Simulation summary

Experiment gives undoped MgSiAs2 (I-42d) a band gap of 1.83 eV.
Task: estimate the DFT (r2SCAN) result for a lead substitutional on magnesium in chalcopyrite MgSiAs2 in I-42d (1 out of 10).
Answer: theoretical maximum gap around the Fermi energy 0.666 eV and theoretical electronic gap between occupied and empty levels 0.499 eV

As measured, undoped Ga2S3 (Cc) has a band gap of 2.8 eV.
Task: estimate the DD-RSH-CAM result for a germanium substitutional on sulfur (site 1 of 3) in monoclinic Ga2S3 (1 out of 24) (remark: doubtful).
Answer: theoretical maximum gap around the Fermi energy 1.867 eV

Q: What does DFT-PBEsol give for Sb substituting for P in LiBaPO4 in Cc (1 in 6)?
A: The theoretical maximum gap around the Fermi energy is 3.419 eV and the theoretical electronic gap between occupied and empty levels is 3.419 eV.

Q: What does evGW0@r2SCAN give for As substituting for Se (site 2 of 2) in Se2S in P21 (1 in 24) (remark: doubtful)?
A: The theoretical maximum gap around the Fermi energy is 1.325 eV.